First-principles data

## GaAlAsSb (Pmc21)
SG4 results
lowest optical phonon at the zone centre (negative if imaginary): 41.61 cm⁻¹

## orpiment (arsenic(III) sulfide), -3.6% strain applied along the [001] axis
r2SCAN+D3(BJ) results
volume: 23.6 Å³ per atom
observed: unstrained As2S3 (P21/c): volume 23.14 Å³/atom (diffraction)